HfOS (P213), (001) surface, 8.5 Å film; SevenNet-0 (machine-learned potential); surface formation energy: 1.23 J/m²
Mo (110) surface, d_slab = 8.9 Å; PBE+rVV10L; calculated band-gap energy: 0.00 eV [observed: bulk Mo (Im-3m): band gap 0 eV (a metal, no gap)]